Simulation summary

MnP-type SnPd, +1% biaxial strain in the (010) plane / DFT (PBEsol) / lattice parameter along the a axis: 6.187 Å / cell length b: 3.876 Å / c-axis lattice parameter: 6.353 Å / mass density: 9.816 g cm⁻³ / mean distance to the closest neighbouring atom: 2.660 Å / d_min(Sn–first shell): 2.660 Å [experiment: SnPd (Pnma): a = 6.13, b = 3.87, c = 6.32 Å (diffraction, on the paper's own axes)]
Zr2HfGeO8 (I-4) / DFT (PBE) / m_e*: 1.25 m_0